According to DFT-PBE, KAg₃ [Pm3̄m, No. 221] has a D(E) averaged from about 0.4 eV below to about 0.4 eV above EF of 0.360 states/eV per atom, an intraband plasma frequency ωp (isotropic average) of 6.259 eV and a ρ × λ (directional average) of 12.60 10⁻¹⁶ Ω m².

At the DFT-PBEsol level, a sheet of HfSn2Te6 shows a D(E) averaged from about 0.4 eV below to about 0.4 eV above EF of 0.390 states/eV per atom.

According to rigid-ion Morse (force field), Mg₂ZnO₃(100) surface [C2/m, No. 12] (12.8 Å film) has a surface energy γ of 1.06 J/m^2.

At the HSE06@PBE level, the (110) surface of chalcopyrite AgGaS2 [I-42d] (8.2 Å film) shows an ionization energy of 6.80 eV.

According to MACE-MPA-0+D3(BJ) (machine-learned potential), Mg₂Be₄P₃N [Cm, No. 8] has a cell volume per atom of 12.1 Å3/atom.

According to r2SCAN+D3(BJ)-ATM, selenium [P3₁21, No. 152] (remark: doubtful: it relaxed to a cell whose proportions differ from the given one's by over 8%) has a calculated band gap of 1.16 eV. Experimentally, it has a band gap of 1.74 eV.

At the r2SCAN+D3(BJ) level, zirconium diselenide [P2₁/c, No. 14] shows a cell volume per atom of 23.2 Å3/atom.

At the PBE+rVV10L level, a (001) slab of titanium disilicide (about 7 Å thick) shows a D(E) averaged from about 0.2 eV below to about 0.2 eV above EF of 0.453 states/eV per atom.

At the DFT-r2SCAN level, LiFeSSe(112̄0) surface [P3m1, No. 156] (3.5 Å film) (remark: doubtful) shows a D(E) averaged from about 0.2 eV below to about 0.2 eV above EF of 1.016 states/eV per atom.

At the PBE+D3(BJ) level, a 2D sheet of pentascandium octachloride [C2/m, No. 12] (1 layer) shows a cleavage energy Ecl of 0.30 J/m^2.

At the DFT-PBE level, CuZnO₂ [P4̄m2, No. 115] shows a D(E) averaged from about 0.4 eV below to about 0.4 eV above EF of 0.626 states/eV per atom, a spin polarisation near the Fermi level of -46.97 % and a maximum spin magnetic moment on a single atom of 0.521 μ_B.

At the HSE06@PBE level, the point defect Se_Te (site 2 of 4) in SnGe₄STe₄ [Cm, No. 8] (1 in 12) shows a calculated largest gap near EF of 0.863 eV and a calculated energy separation between the highest filled and lowest empty states of 0.863 eV.

According to DFT-PBE, the point defect Ag_Cu (site 3 of 3) in η2-AlCu (1 in 15) (remark: doubtful: it includes the strain energy of another functional's geometry) has a substitution energy of 0.64 eV.

At the DFT-PBEsol level, the (100) surface of Al3P2As [Imm2] (3.9 Å film) shows an ionization energy of 5.91 eV.

According to rev-vdW-DF2, a sheet of SnZnTe2 [R3m] (2 layers) has a conduction-band effective mass of 0.34 mₑ.

According to DFT-PBEsol, ZrMoN₂(112̄0) surface [P6̄m2, No. 187] (5.9 Å film) has an E_vac − EF of 3.76 eV.

At the DFT-PBE level, IrAl₃(112̄0) surface [P6₃/mmc, No. 194] (10.7 Å film) shows a D(E) averaged from about 0.2 eV below to about 0.2 eV above EF of 0.237 states/eV per atom.

At the DFT-PBEsol level, manganese bismuth [P6₃/mmc, No. 194] shows a D(E) averaged from about 0.2 eV below to about 0.2 eV above EF of 0.523 states/eV per atom, an average band velocity magnitude at EF of 5.237 10⁵ m/s, a spin polarisation near the Fermi level of 0.48 % and a maximum spin magnetic moment on a single atom of 3.328 μ_B. In experiments on it, the ordered moment is 3.9 μB (for Mn, at 5 K, by neutron diffraction, on a single crystal).

At the DFT-PBEsol level, a neutral Si-on-Sn antisite in SiSn [F-43m] (32-atom cell) shows an average outward displacement of the defect's nearest neighbors of -0.187 Å and a largest host-atom relaxation distance of 0.187 Å.

At the DFT-HSE06 level, a (110) slab of aluminum arsenide (about 14 Å thick) shows a calculated band gap of 1.54 eV.

At the DFT-PBEsol level, CrMn₂Se₃(100) surface [Immm, No. 71] (7.4 Å film) shows a D(E) averaged from about 0.2 eV below to about 0.2 eV above EF of 0.584 states/eV per atom, a spin polarisation near the Fermi level of 2.59 % and a maximum spin magnetic moment on a single atom of 4.091 μ_B.

According to DFT-PBE, a 2D sheet of ordered SnS₀.₅Se₀.₅ has a length of lattice vector a of 4.235 Å, a mean distance to the closest neighbouring atom of 2.643 Å, a height difference Δz between the highest and lowest atoms of 2.755 Å and an avg. distance from Se to its 5 NNs of 2.936 Å.

At the WC level, Ge4Bi3SbSe10 [Pm] (remark: doubtful: the gap is so narrow that the bands may be crossed or inverted) shows a calculated band gap of 0.13 eV.

At the DFT-PBEsol level, TiSnSe₄(110) surface [Imma, No. 74] (5.2 Å film) shows an ionization energy of 5.59 eV.

At the DFT-PBEsol level, the neutral point defect V_Mo in ordered Mo₀.₅W₀.₅Si₂ [Cmmm, No. 65] (36-atom cell) shows an average outward displacement of the defect's nearest neighbors of -0.042 Å and a largest host-atom relaxation distance of 0.075 Å.

According to r2SCAN+rVV10, scheelite-type yttrium orthovanadate [I4₁/a, No. 88] (remark: doubtful: it includes the strain energy of another functional's geometry) has an E_f of -3.34 eV/atom.

According to DFT-PBE, the neutral point defect V_Hf (next to 6 N) in Hf₂TiCN₂ [P3m1, No. 156] (24-atom cell) has an average outward displacement of the defect's nearest neighbors of 0.105 Å and a largest host-atom relaxation distance of 0.112 Å.

At the DFT-PBEsol level, the neutral point defect Hf_Zr in ordered Hf₀.₅Zr₀.₅N [P6̄m2, No. 187] (36-atom cell, from the pure elements) shows a ΔEf of 0.01 eV.

At the DFT (LDA) level, BiAsSb₂S₂Te₄ [Cm, No. 8] shows a mixing enthalpy with respect to C2/m BiSbSTe₂ and C2/m AsSbSTe₂ of -2.790 meV per atom.

At the DFT-PBE level, Nb₅C₂N₃ [P6̄m2, No. 187] shows a D(E) averaged from about 0.4 eV below to about 0.4 eV above EF of 0.410 states/eV per atom.

At the DFT-PBE level, the (110) surface of TiCrN2 [P4/mmm] (6.3 Å film) shows a surface energy γ of 1.12 J/m^2.

At the DFT-PBEsol level, the point defect Zn_Ni in nickel [Fm3̄m, No. 225] (1 in 27) shows a length of lattice vector a of 3.470 Å, a mean dopant–neighbour distance over the 12 closest atoms of 2.467 Å and an atomic volume change ΔΩ/Ω0 of 0.704 %.